Simulation summary

Compound & Space group & Case & Method & Remark & Result & lab value \\
\hline
MgHfPd$_{2}$ & P6$_{3}$/mmc, No. 194 & - & r²SCAN & - & average DOS within approximately ±0.4 eV of the Fermi level 0.563 states/eV per atom & - \\
(001) Sc$_{3}$SeS$_{2}$ surface & Immm, No. 71 & 22.2-Å-thick slab & LDA & - & E$_{vac}$ − E$_{F}$ 3.27 eV & - \\
Hf$_{5}$Zr$_{3}$N$_{2}$ & C2/c, No. 15 & neutral O interstitial defect ($\mathrm{O_{i}}$), 40-atom cell, chemical potentials of the pure elements & PBEsol & - & energy of formation -5.36 eV & - \\
HfTa$_{2}$Te$_{6}$ & C2/m, No. 12 & sheet, 2 layers thick & rVV10 & - & average DOS within approximately ±0.2 eV of the Fermi level 0.628 states/eV per atom & - \\
(11$\bar{2}$0) FrYO$_{2}$ surface & P6$_{3}$/mmc, No. 194 & 8.9-Å-thick slab & r²SCAN & - & E$_{vac}$ − E$_{VBM}$ 2.74 eV & - \\
(110) ZrRuFeSn surface & F$\bar{4}$3m, No. 216 & 4.4-Å-thick slab & r2SCAN+rVV10 & - & E$_{vac}$ − E$_{F}$ 3.92 eV & - \\
Ba2ZrTiO6 & Fm-3m & La substituting for Zr, 1 in 4 & HISS & doubtful & total magnetization of the cell 1 μB & - \\
(10$\bar{1}$0) MgLaZn surface & P$\bar{6}$2m, No. 189 & 6.4-Å-thick slab & r²SCAN & - & average nearest-neighbor distance ⟨d$_{NN}$⟩ 2.886 Å; vertical distance between the film's topmost and bottommost nuclei 5.078 Å; minimum nearest-neighbour distance 2.784 Å & - \\
CuZnCr$_{4}$S$_{8}$ & F222, No. 22 & - & r²SCAN & - & average DOS within approximately ±0.4 eV of the Fermi level 0.311 states/eV per atom; spin polarisation of the electronic states near the Fermi level 75.55 %; highest spin moment of any atom 2.851 μB & - \\
tetragonal BaTiO$_{3}$ & - & - & PET-OMat-S (machine-learned potential) & - & volume 13.5 Å^3/atom & volume = 12.85 Å³/atom (diffraction) \\
(110) Ta$_{2}$Ru$_{3}$IrAl$_{2}$ surface & P4mm, No. 99 & 10.8-Å-thick slab & mBEEF & doubtful: it includes the strain energy of another functional's geometry & surface formation energy 2.22 J/m² & - \\
(100) Cs$_{2}$AuMnBr$_{6}$ surface & I4/mmm, No. 139 & 3.9-Å-thick slab & PBEsol & - & net magnetization 0.40 μB/atom & - \\
CoAsTe & P2$_{1}$3, No. 198 & Se-on-As substitution ($\mathrm{Se_{As}}$), site fraction 1/16 & LDA & doubtful: it includes the strain energy of another functional's geometry & energy of substitution 0.01 eV & - \\
Ge4Si & I41/amd & neutral Si vacancy, 50-atom cell & WC & doubtful & total magnetization of the cell 0.000 μB & - \\
PtGaGe & F$\bar{4}$3m, No. 216 & Au-on-Pt substitution ($\mathrm{Au_{Pt}}$), site fraction 1/8 & r2SCAN+SOC & - & average DOS within approximately ±0.4 eV of the Fermi level 0.275 states/eV per atom & - \\
TiWN & I41md & - & PBEsol & - & B$_{0}$ 270 GPa & - \\
TaPd$_{5}$Al & P4/mmm, No. 123 & neutral Pd on the Ta site ($\mathrm{Pd_{Ta}}$), 28-atom cell, chemical potentials of the pure elements & r²SCAN & - & energy of formation 1.17 eV & - \\
(10$\bar{1}$1) Rb$_{2}$HfCl$_{6}$ surface & R$\bar{3}$, No. 148 & 11.6-Å-thick slab & HSE06 & doubtful: it includes the strain energy of another functional's geometry & surface formation energy 0.05 J/m² & - \\
SrTe & P63/mmc & - & HSE06 & - & calculated E$_{gap}$ 2.62 eV & SrTe (Fm-3m): smallest direct gap = 3.6 eV (optical spectroscopy) \\
(11$\bar{2}$0) Pd$_{2}$AgCuIn surface & R3m, No. 160 & 8.7-Å-thick slab & r²SCAN & doubtful: the cells may differ in a second way, such as a distortion that only some of them made, so their differences needn't come from the stated change & average DOS within approximately ±0.2 eV of the Fermi level 0.405 states/eV per atom & - \\
Sr$_{2}$SnI$_{6}$ & C2/m, No. 12 & - & HLE17 & - & electron effective mass 0.92 m_0 & - \\
(010) R-Nb$_{2}$O$_{5}$ surface & - & 5.7-Å-thick slab & HSE03 & - & E$_{vac}$ − E$_{VBM}$ 7.26 eV & Nb2O5 (phase not stated): ionisation energy = 7.79 eV \\
Ti6Ni2N & C2/m & (100) surface, 15.1 Å film & HSE06 & doubtful: the k-mesh, or the interpolation on it, may be too coarse & average DOS within approximately ±0.2 eV of the Fermi level 0.547 states/eV per atom & - \\
Li3TaSSe3 & R3m & neutral S vacancy, 32-atom cell & WC & - & calculated E$_{LUMO}$ − E$_{HOMO}$ 1.266 eV & - \\
TaVB$_{3}$ & Cmcm, No. 63 & - & HSE06 & doubtful: it includes the strain energy of another functional's geometry & enthalpy of formation -0.86 eV atom⁻¹ & - \\
akimotoite (MgSiO$_{3}$) & - & As-on-Si substitution ($\mathrm{As_{Si}}$), site fraction 1/8 & r²SCAN & - & total magnetization of the cell 1 μB; highest spin moment of any atom 0.244 μB & - \\
(100) Ba$_{5}$Se$_{4}$Te surface & Immm, No. 71 & 9.4-Å-thick slab & PET-OMAD-S (machine-learned potential) & - & surface formation energy 0.56 J/m² & - \\
Ti$_{3}$Sn & Pmmn, No. 59 & - & r²SCAN & - & volume 17.9 Å^3/atom & - \\
cubic Zr2C & Fd-3m & (001) surface, 9.3 Å film & r2SCAN+SOC & - & surface formation energy 1.84 J/m² & - \\
In$_{5}$Ga$_{2}$P$_{5}$As$_{2}$ & Cm, No. 8 & Zn-on-Ga substitution ($\mathrm{Zn_{Ga}}$) (next to 4 P), site fraction 1/6 & r²SCAN & - & unit-cell edge length a 7.138 Å; cell length b 4.119 Å; lattice parameter c 23.78 Å; average nearest-neighbor distance at the 4-coordinate dopant site 2.456 Å; change in average atomic volume -0.197 % & - \\
Co$_{2}$GeSi & R3, No. 146 & neutral Ge vacancy ($\mathrm{V_{Ge}}$) (site 2 of 2), 32-atom cell, chemical potentials of the pure elements & SCAN+rVV10 & doubtful: it includes the strain energy of another functional's geometry & energy of formation 1.33 eV & - \\
WMoGe$_{4}$ & Cmmm, No. 65 & neutral Ge vacancy ($\mathrm{V_{Ge}}$) (next to 5 Ge, 3 Mo and 2 W), 36-atom host supercell & r²SCAN & - & average DOS within approximately ±0.4 eV of the Fermi level 0.338 states/eV per atom & - \\